Computed values

Compound	Space group	measured	Theory	Result
Ba2CaOsO6	Fm-3m	a = 8.362 Å (B-site ordered cubic double perovskite, powder, 280 K, Rietveld refinement)	DFT (PBE)	lattice constant a 8.439 Å; density 6.643 g/cm³; mean distance to the nearest neighbour 2.182 Å
BiSbSeTe2	Pm, monoclinic	-	PBE+D3(BJ)	lattice constant a 7.333 Å; lattice constant b 4.245 Å; lattice constant c 10.20 Å; density 7.136 g/cm³; mean distance to the nearest neighbour 2.963 Å; β of the conventional cell 102.9 °